Calculated properties

- monoclinic HfTa2Nb2W12Os2 [C2/m]: r²SCAN calculated band gap 0.00 eV
- TlAg16Al7B8Se32 [P-4]: r2SCANh calculated band gap 1.94 eV
- cubic Ba2AuAs [Fm-3m]: HSE calculated band gap 0.92 eV
- rhombohedral K7LiPb8O12 [R3]: G0W0 with spin-orbit coupling calculated band gap 2.54 eV
- anti-K2NiF4-type Sr4P2O: G0W0 with spin-orbit coupling calculated band gap 2.42 eV
- YOF [P21/c]: HSE calculated band gap 6.66 eV [lab value: YOF (R-3m): band gap = 7.2 eV (powder)]
- rhombohedral AgBe2AlO4 [R-3m]: DD-r2SCANH with spin-orbit coupling calculated band gap 4.29 eV
- hexagonal AlAs [P63mc]: HSE calculated band gap 2.30 eV [lab value: AlAs (cubic, F-43m): band gap = 2.16 eV (indirect)]
- monoclinic Cu6Cd5PdAl6S18 [Cm]: r2SCANh calculated band gap 0.59 eV
- monoclinic Ca2As2O7 [C2/c]: an optimally tuned hybrid with spin-orbit coupling calculated band gap 7.27 eV
- TlAcS2 [R-3m]: HSE calculated band gap 2.85 eV
- CsTaF6 [R-3]: r²SCAN calculated band gap 7.13 eV
- chalcopyrite BeSiN2: HSE06+D3 calculated band gap 4.88 eV
- rhombohedral InNbO3 [R3m]: HSE calculated band gap 1.15 eV
- K2Sn3O7 [Pnma]: HSE calculated band gap 3.58 eV
- triclinic Ag16In16PSe15S15At [P1]: HSEsol calculated band gap 0.79 eV